Computed values

1. Li2HfF6 (space group P-31m), neutral N interstitial, 27-atom cell, from the pure elements: DFT-r2SCAN formation energy 6.24 eV
2. NbGeAs (space group P4/nmm), (100) surface, 7.1 Å film: r2SCAN+D3(BJ) E_vac − EF 4.43 eV
3. Ba2RhNi intermetallic (space group R3m), (11-20)-oriented surface, 8.5-Å-thick slab: r2SCAN+rVV10 E_vac − EF 2.41 eV
4. CN3Ti6V2 (space group Cm): DFT-PBEsol enthalpy of formation -1.14 eV atom⁻¹
5. AlAs2In2N(11-20) surface (space group P3m1), 3.9-Å-thick slab: HSEsol electron affinity 3.55 eV
6. SrYAuSe3 (strontium yttrium gold selenide) (space group P21/m), (010)-oriented surface, 8.2-Å-thick slab: GAM ionisation energy 5.48 eV
7. Ru6CoCuAl8 intermetallic (space group P4/mmm), neutral ruthenium vacancy (VRu) (site 1 of 4), vs. pure elements, 32 atoms/cell: DFT (LDA) (remark: doubtful: it includes the strain energy of another functional's geometry) formation energy 1.45 eV
8. La2OS2, (010) slab, slab thickness of about 8 Å, indexed in the ordered cell, S atoms nearest the surface replaced with Se: DFT-PBEsol ionisation energy 4.79 eV
9. MoS2Te2W, neutral tungsten vacancy (VW) in a sheet, 36-atom supercell: HSE12s (remark: doubtful) calculated largest eigenvalue gap in the neighborhood of the Fermi level 0.451 eV
10. AsIn3S3(010) surface (space group Cm), 4.0-Å-thick slab: HSE03 calculated energy gap 2.06 eV
11. Cd5STe6Zn2 (space group P1), neutral cadmium vacancy (VCd) (site 4 of 5), vs. pure elements, 28 atoms/cell: AM05 (remark: doubtful: it includes the strain energy of another functional's geometry) formation energy 2.27 eV
12. AsGa2P (space group Pmc21), neutral phosphorus vacancy (VP) (site 1 of 2), vs. pure elements, 32 atoms/cell: DFT-HSE06 (remark: doubtful: it includes the strain energy of another functional's geometry) formation energy 3.57 eV
13. Pt2AuCu (space group P63/mmc): DFT-PBEsol density of states N(E) averaged over approximately EF ± 0.2 eV 0.508 states/eV per atom, GH 64.57 GPa, E_VRH 176.9 GPa, c11 373.9 GPa, c12 180.8 GPa, c13 157.6 GPa
14. Pt2Pd intermetallic (space group I4/mmm), (110)-oriented surface, 9.8-Å-thick slab: r2SCAN+D3(BJ)-ATM surface energy 2.21 J m-2
15. Co2Pt2Ni3 (space group C2/m), (100) surface, 4.0 Å film: BEEF-vdW E_vac − EF 4.96 eV
16. Al3Co3Li3NbTa2 (space group Imm2): DFT-PBEsol GH 106.7 GPa, E_VRH 262.1 GPa, highest zone-center phonon frequency of the computed cell 516.5 cm-1, enthalpy of mixing ΔH_mix from the F-43m end members LiTaCoAl and LiNbCoAl -0.299 meV atom⁻¹, Poisson's ratio (Voigt–Reuss–Hill average) 0.229, aggregate compressional wave velocity VP 6.174 km s⁻¹
17. Ba2AlNbO6 (barium aluminum niobium oxide) (space group Fm-3m), molybdenum incorporated on the niobium sublattice (MoNb), 1-in-4 replacement: optB88-vdW total magnetic moment per cell 1 μB, maximum spin magnetic moment on a single atom 0.686 μB
18. SnSi7 (space group Pmm2), P substituting for Si (site 4 of 7), 1 in 28: DFT-r2SCAN unit-cell parameter a 3.956 angstrom, lattice parameter b 12.88 angstrom, unit cell dimension c 6.780 angstrom, mean distance between the dopant and its 4 nearest neighbours 2.375 angstrom, atomic volume change ΔΩ/Ω0 -0.502 %
19. PtSbSe (space group P213), indium incorporated on the antimony sublattice (InSb), 1-in-16 replacement: DFT-r2SCAN unit-cell parameter a 6.383 angstrom, mean distance between the dopant and its 4 nearest neighbours 2.706 angstrom, atomic volume change ΔΩ/Ω0 -0.372 %
20. Hf6NO (space group P-31c): BLYP density of states N(E) averaged over approximately EF ± 0.4 eV 0.580 states/eV per atom
21. Hf5Fe4Cu intermetallic (space group P4/mmm), (101)-oriented surface, 12.1-Å-thick slab: DFT-r2SCAN surface energy 2.85 J m-2
22. AlPSSi (space group P3m1): HLE16 calculated energy gap 2.07 eV
23. CsTlCu2Cl4 (cesium thallium copper chloride) (space group I222): DFT-HSE06 calculated energy gap 4.30 eV
24. Fe7InN2 (space group Fm-3m): SOGGA density of states N(E) averaged over approximately EF ± 0.4 eV 1.082 states/eV per atom, DOS spin polarization near EF -50.83 %, maximum spin magnetic moment on a single atom 2.994 μB
25. Y2CuTe (yttrium copper telluride) (space group Cmcm), (100)-oriented surface, 8.1-Å-thick slab: r2SCAN+SOC density of states N(E) averaged over approximately EF ± 0.2 eV 0.917 states/eV per atom
26. Ga2Te5 (space group I4/m), (101) surface, 15.4 Å film: rSCAN calculated energy gap 1.12 eV [expt.: Ga2Te5 (I4/m): smallest direct gap = 1.36 eV (film, optical absorption corrected for scattering)]
27. D019 Fe3Ge (space group P63/mmc): DFT-HSE06 density of states N(E) averaged over approximately EF ± 0.4 eV 0.336 states/eV per atom, DOS spin polarization near EF -35.92 %, maximum spin magnetic moment on a single atom 3.105 μB [expt.: ordered moment = 2 μB (hexagonal kagome, Mn3Sn type, for Fe)]
28. Ba2CuPoO6 (space group Fm-3m), P substituting for Po, 1 in 4: DFT-r2SCAN density of states N(E) averaged over approximately EF ± 0.4 eV 0.438 states/eV per atom
29. Ba4LaO5 (space group I4), (100) surface, 8.5 Å film: DFT-r2SCAN surface energy 0.47 J m-2
30. Ca2PbBr6 (space group P-31m), (10-11) surface, 9.0 Å film: HSE12 calculated energy gap 4.87 eV
31. CsHg2GaSe4 (cesium mercury gallium selenide), (001) slab, thickness t ≈ 9 Å (ordered-cell indices): DFT-HSE06 electron affinity 3.55 eV
32. SrAgCu2Sb2 (strontium silver copper antimonide) (space group P-3m1): DFT-r2SCAN unit-cell parameter a 4.416 angstrom, unit cell dimension c 7.871 angstrom